Calculated properties

r2SCAN+rVV10 predicts that barium chromate(V) (Ba3Cr2O8) (space group R-3m) has a bulk modulus B0 of 84 GPa.

DFT (r2SCAN) predicts that Zr6O2N (space group Pnnm) has a bulk modulus B0 of 168 GPa.

DFT (r2SCAN) predicts that the cesium gallium phosphide CsGaP (space group C2/m) has a bulk modulus B0 of 24 GPa.

r2SCAN+rVV10 gives the barium tin sulfide Ba4SnS5 (space group R-3m) a bulk modulus B0 of 49 GPa.

DFT (r2SCAN) gives the sodium barium iridium hydride NaBaIrH6 (space group F-43m) a bulk modulus B0 of 36 GPa.

DFT (r2SCAN) gives the yttrium copper germanide Y3CuGe3 (space group C2/m) a bulk modulus B0 of 88 GPa.

DFT (r2SCAN) predicts that CaPbO3 (space group P-1) has a bulk modulus B0 of 101 GPa.

r2SCAN+rVV10 gives the zirconium tantalum germanide Zr2Ta3Ge4 (space group P2_1/c) a bulk modulus B0 of 178 GPa.

DFT (r2SCAN) gives LaRhHg2 intermetallic (space group Cmcm) a bulk modulus B0 of 76 GPa.

DFT (r2SCAN) predicts that Ni2Sn intermetallic (space group P6_3/mmc) has a bulk modulus B0 of 166 GPa.

DFT-PBEsol gives molybdenum triboride (MoB3) (space group R-3m) a bulk modulus B0 of 283 GPa.

DFT (r2SCAN) predicts that eta carbide (Fe2C) has a bulk modulus B0 of 236 GPa.

DFT (r2SCAN) gives the barium mercury aluminum oxide Ba7HgAl16O32 (space group P1) a bulk modulus B0 of 85 GPa.

r2SCAN+D4 predicts that the actinium iridium chloride Ac4Ir2Cl (space group R-3m) has a bulk modulus B0 of 37 GPa.

DFT-PBEsol predicts that NiAs-type ScTe (space group P63/mmc) has a bulk modulus B0 of 71 GPa.

DFT (r2SCAN) gives the lanthanum zirconium nitride La4ZrN4 (space group P-3m1) a bulk modulus B0 of 83 GPa.

r2SCAN+rVV10 gives BaSeF (space group C2/m) a bulk modulus B0 of 47 GPa.

r2SCAN+rVV10 gives PtTe5 (space group P-3m1) a bulk modulus B0 of 40 GPa.

DFT (r2SCAN) predicts that ferroelectric LiNbO3 (space group R3c) has a bulk modulus B0 of 117 GPa. Experiment gives it a bulk modulus of 112 GPa.

DFT (r2SCAN) gives the indium gallium nitride InGa7N8 (space group F-43m) a bulk modulus B0 of 186 GPa.

r2SCAN+rVV10 gives Rh4GeSb3 (space group Pm) a bulk modulus B0 of 160 GPa.

DFT (r2SCAN) predicts that L12 ZrIr3 (space group Pm-3m) has a bulk modulus B0 of 290 GPa.

DFT (r2SCAN) predicts that BaZnP2O7 (space group P-1) has a bulk modulus B0 of 61 GPa.

DFT-PBEsol gives ZrN (space group P63/mmc) a bulk modulus B0 of 267 GPa. In experiments on ZrN (Fm-3m), the bulk modulus is 216 GPa (single crystal, from measured single-crystal elastic constants).